Calculated properties

| Crystal | Symmetry | Case | experimental value | Theory | Remark | Result |
|---|---|---|---|---|---|---|
| Br6NbV | I4/mmm | - | - | HISS | doubtful | computed bandgap energy 1.9 eV |
| scheelite-type calcium molybdenum oxide | I41/a | +3% uniaxial strain parallel to [110] | unstrained CaMoO4 (tetragonal scheelite, I41/a): band gap 4.5 eV (single crystal, optical absorption) | GLLB-SC | - | computed bandgap energy 5.7 eV |
| Mg2Hg2S3Se | R3m | -3% biaxial strain in the (11-20) plane | - | MACE-MPA-0 (machine-learned potential) | without LO-TO splitting | ω_max(Γ) 345 cm^-1 |
| Zr2Pt2GaP | I-42d | - | - | HSE06 hybrid DFT | - | computed lowest direct band-gap energy E_dir 1.537 eV |
| trigonal elemental selenium | - | (10-10)-plane biaxial strain: -3%, cell clamped out of plane | - | PBEsol+D3(BJ) | - | energy difference ΔE with respect to the unstrained lattice 20.94 meV per atom; average of the two in-plane principal stresses (tension taken as positive) -5.049 GPa |
| GeSi2Sn | Cm | -1.5% uniaxial strain parallel to [010] | - | HSE06 hybrid DFT | - | computed bandgap energy 0.4 eV |
| IrSi2 | Fm-3m | - | - | RPA@r2SCAN | - | E_f -0.4 eV per atom |
| Na3InP2 | Ibam | - | - | optB86b-vdW | doubtful: it includes the strain energy of another functional's geometry | E_f -0.4 eV per atom |
| BaO6S2Sr | R-3 | - | - | HISS | - | computed bandgap energy 6.7 eV |
| HgSSe2Zn2 | Cm | - | - | PET-MAD-S 1.6 (machine-learned potential) | - | V/N 24 A^3/atom |
| AlLiSi | F-43m | - | - | AM05 | - | bulk modulus K 66 GPa |
| AlBaSr2 | P4mm | - | - | HSE06 hybrid DFT | - | V/N 46 A^3/atom |
| Ag2Ga2SSe3 | C2 | - | - | HISS | - | computed bandgap energy 2.2 eV |
| ScO2 | C2/m | - | - | HSE06 hybrid DFT | - | lowest ω_opt(Γ) (< 0 if imaginary) 201.6 cm^-1 |
| RbRhS2 | P-3m1 | - | - | DFT (PBEsol) | - | V/N 21 A^3/atom |
| MnRu2Sc2Sn | P-3m1 | - | - | MACE-MPA-0 (machine-learned potential) | - | E_f -0.4 eV per atom |
| F6GaInMn | P312 | (0001)-plane biaxial strain: +3%, cell clamped out of plane | - | HSE06 hybrid DFT | doubtful: two programs disagree under PBEsol | mean nearest-neighbor separation 2.057 Å; smallest first-neighbour distance of fluorine 1.920 Å |
| Zr2Ir3In2 | R-3m | - | - | r2SCAN meta-GGA | - | V/N 19 A^3/atom |
| AlBP2 | Pmn21 | +0.8% uniaxial strain along [001] | - | PBEsol on HSE06 bands+SOC | - | isotropically averaged electron mobility μe at 300 K 186.3 cm²/Vs; electron mobility along the stress direction at 300 K 68.47 cm²/Vs; average μe perpendicular to the stress direction at T = 300 K 245.3 cm²/Vs; hole mobility μh at 300 K (averaged over directions) 275.1 cm²/Vs; hole mobility along the stress direction at 300 K 127.6 cm²/Vs; average hole mobility perpendicular to the stress at 300 K 348.8 cm²/Vs |
| Nb | Fd-3m | - | Nb (Im-3m): Poisson's ratio 0.397 (293 K, isotropic aggregate), longitudinal speed of sound 5068 m/s (293 K); Nb (bcc, Im-3m): shear modulus 37.5 GPa (polycrystal, 298 K), Young's modulus 103.4 GPa | r2SCAN meta-GGA | - | density of states within about 0.2 eV of the Fermi energy 0.959 states/eV per atom; arithmetic mean of the Voigt and Reuss shear moduli 48.61 GPa; Hill-averaged Young's modulus 133.7 GPa; energy relative to bcc 146.0 meV per atom; Poisson's ratio (Voigt–Reuss–Hill average) 0.375; longitudinal acoustic velocity (polycrystalline average) 5.425 km s⁻¹ |
| NOSe2 | P-1 | at 1 GPa | - | r2SCAN+D3(BJ) | - | lowest ω_opt(Γ) (< 0 if imaginary) 41.74 cm^-1 |
| Ru3RhAl4 | Pmmm | - | - | DFT (PBEsol) | - | bulk resistivity at room temperature 9 μΩ·cm |
| Cu2MgS2Se2Ti | Fmm2 | - | - | HSE06 hybrid DFT | - | density ρ 4.080 g/cc; mean nearest-neighbor separation 2.341 Å; length of lattice vector a 7.943 Å; lattice constant b 7.964 Å; c-axis lattice parameter 10.84 Å; mean bond length between the Mg site and its 4 nearest neighbours 2.519 Å |
| ZrAl3-type Pd3In | I4/mmm | -1% biaxial strain in the (100) plane | - | PET-MAD-S 1.6 (machine-learned potential) | - | energy difference ΔE with respect to the unstrained lattice 1.790 meV per atom; average of the two in-plane principal stresses (tension taken as positive) -1.835 GPa |
| YVSe4 | I41/a | - | - | HSE06 hybrid DFT | without LO-TO splitting | ω_max(Γ) 361 cm^-1 |
| SiBr3 | R-3 | at 2 GPa | SiBr3 (C2/m) at ambient pressure: volume 33.76 Å³/atom (173 K, diffraction) | r2SCAN+D3(BJ) | - | V/N 29 A^3/atom |
| PtTa | P4/nmm | - | - | DFT (PBEsol) | - | density of states within about 0.2 eV of the Fermi energy 0.466 states/eV per atom; ⟨vF⟩ 5.558 10⁵ m/s; arithmetic mean of the Voigt and Reuss shear moduli 89.18 GPa; Hill-averaged Young's modulus 239.5 GPa; polarization-averaged intraband plasma energy 5.148 eV; unscreened plasma energy in the basal plane 5.604 eV |
| F4O2OsRb2 | C2/m | [010], [100] shear strain component = +1.5% | - | HISS | - | computed lowest direct band-gap energy E_dir 4.196 eV |
| Br4Cu2KLi | I222 | +0.5% uniaxial strain parallel to [010] | - | PBEsol+D3 | - | computed lowest direct band-gap energy E_dir 2.700 eV |
| CaMnO6Si2 | R-3 | uniaxial ε_[11-20] = -3%, ε⊥ = 0 | - | DFT (PBEsol) | doubtful: two programs disagree under PBEsol | energy difference ΔE with respect to the unstrained lattice 6.570 meV per atom |
| BiRbSTe | R3m | - | - | DFT (PBEsol) | - | V/N 33 A^3/atom |
| Mg4O5Zn | Immm | - | - | DFT (PBEsol) | - | V/N 9 A^3/atom |